Simulation summary

HSE06 predicts that In4Se3S (space group P3m1, #156) (ε_biax = +2% in the (0001) plane) has a calculated minimum vertical band gap of 0.786 eV.
PBE gives a 2D slab of molybdenum(IV) selenide an effective mass of electrons of 0.53 m_0.
As measured, MnMgO3 (R-3) has an ordered moment of 2.527 μB (for Mn, 3 K, powder neutron diffraction). r2SCAN predicts that ilmenite-type MnMgO3 has a largest atomic spin magnetic moment of 2.910 μ_B.
MACE-MPA-0 (machine-learned potential) gives NiRuGeSi (space group Pm, #6) (ε_biax = -2% in the (001) plane) an average volume per atom of 13.4 Å^3/atom.
PW91 gives SnNiCuAg (space group F-43m, #216) (+1.5% biaxial strain in (001), no Poisson relaxation) a DOS within ~0.2 eV of EF of 0.431 states/eV per atom, an average Fermi velocity of 7.784 10⁵ m/s, an energy difference ΔE with respect to the unstrained lattice of 4.834 meV atom⁻¹ and a ⟨σ∥⟩ (tension positive) of 3.257 GPa.
revPBE gives NiPb2 (space group Pnnm) a lowest Γ-point phonon frequency excluding acoustic modes (imaginary reported as negative) of 37.97 cm⁻¹.
PET-OMat-S (machine-learned potential) predicts that Al2WMn (space group P4/mmm, #123) has a bulk modulus B0 of 137 GPa.
r2SCAN+rVV10 predicts that Al2B2N3Sb (space group Pmm2) has a DOS within ~0.2 eV of EF of 0.105 states/eV per atom.